We ran r²SCAN+SOC on Ge4C (space group R3m) (+3% biaxial strain in the (0001) plane) and found that its density of states N(E) averaged over approximately E_F ± 0.2 eV is 0.089 states/eV per atom, its strain energy is 19.49 meV atom⁻¹ and its mean in-plane normal stress in the tension-positive convention is 5.347 GPa.

When SnGe3O8 (space group Immm) is calculated with DFT-PBEsol, the cell volume per atom is 10.1 Å³/atom.

When orthorhombic AgCu2PS4 (space group Pmn21) (-0.8% biaxial strain parallel to (001)) is calculated with GLLB-SC, the computed band gap is 2.50 eV.

We ran hybrid DFT (HSE06) on monoclinic NbVB8 (space group C2/m) and found that its lowest Γ-point phonon frequency excluding acoustic modes (imaginary reported as negative) is 234.7 cm⁻¹.

We ran PET-MAD-S 1.6 (machine-learned potential) on Mg4CdO5 (space group I4/m) (remark: without LO-TO splitting) and found that its highest-frequency Γ mode without LO–TO splitting is 585 cm⁻¹.

We ran r²SCAN+SOC on rhombohedral CsFeF6 (space group R-3m) and found that its highest spin magnetic moment among all atomic sites is 2.480 μ_B and its largest magnitude of the atomic orbital moment μ_L is 0.002 μ_B.

We ran r²SCAN+D3(BJ) on tetragonal Bi3S3Te2 (space group I4/mmm) and found that its formation energy from the elements is -0.10 eV/atom.

When rhombohedral Cs4LiI5 (space group R-3m) is calculated with hybrid DFT (HSE06), the computed E_g^dir is 4.558 eV.

We ran DD-RSH-CAM on monoclinic Mg2CdZnTe4 (space group Cm) (+0.75% [010] uniaxial strain) and found that its computed band gap is 2.72 eV.

We ran PET-OMat-S (machine-learned potential) on Mo4S7Te (space group R3m) and found that its compression modulus is 64 GPa.

We ran DFT (r2SCAN) on tetragonal Ag2HgGeTe4 (space group I-4) and found that its formation energy from the elements is -0.13 eV/atom.

When tetragonal ZrNbTa2Ge2 (space group P4mm) is calculated with DFT-PBEsol (remark: without LO-TO splitting), the highest-frequency Γ mode without LO–TO splitting is 265 cm⁻¹.

When orthorhombic Cs4AuBr3 (space group Cmmm) is calculated with BEEF-vdW, the cell volume per atom is 52.7 Å³/atom.

When cubic RhPSe (space group P213) is calculated with hybrid DFT (HSE06), the computed band gap is 1.86 eV.

When hexagonal Ag5Si (space group P-62m) is calculated with DFT (r2SCAN), the formation energy from the elements is 0.14 eV/atom.

When tetragonal CuGa2AsS2 (space group I-4m2) (-1% [100] uniaxial strain) is calculated with PBEsol+D3(BJ), the strain energy is 0.694 meV atom⁻¹ and the applied uniaxial stress (σ > 0 for tension) is -1.095 GPa.

When rhombohedral Ga4BSb5 (space group R3m) is calculated with r²SCAN+SOC (remark: doubtful: it includes the strain energy of another functional's geometry), the formation energy from the elements is -0.02 eV/atom.

We ran SCAN+rVV10 on monoclinic CsGaSe2 (space group C2/c) and found that its cell volume per atom is 33.4 Å³/atom.

When wurtzite BP (-1.6% [0001] uniaxial strain) is calculated with GFN1-xTB (tight binding), the cell volume per atom is 11.8 Å³/atom. In the lab, unstrained BP (F-43m) shows a volume of 11.77 Å³/atom (diffraction).

When orthorhombic Na2PtS2 (space group Immm) is calculated with MACE-MPA-0+D3(BJ) (machine-learned potential), the compression modulus is 52 GPa.

When cubic C (space group Fd-3m) (+1.2% [111] uniaxial strain) is calculated with DFT (r2SCAN), the cell volume per atom is 5.7 Å³/atom. Experiment gives unstrained C (Fd-3m) a volume of 5.67 Å³/atom (283 K, diffraction).

We ran Stillinger-Weber (force field) on Cd3Hg2Zn3S8 (space group P3m1) (at 3 GPa) (remark: without LO-TO splitting) and found that its highest-frequency Γ mode without LO–TO splitting is 471 cm⁻¹.

We ran SevenNet-0 (machine-learned potential) on cubic Co3PtN (space group Pm-3m) (-1% biaxial strain parallel to (001)) and found that its strain energy is 2.751 meV atom⁻¹ and its mean in-plane normal stress in the tension-positive convention is -4.308 GPa.

When tetragonal Li8Al (space group I4/mmm) is calculated with DFT (r2SCAN) (remark: doubtful), the density of states N(E) averaged over approximately E_F ± 0.2 eV is 0.376 states/eV per atom.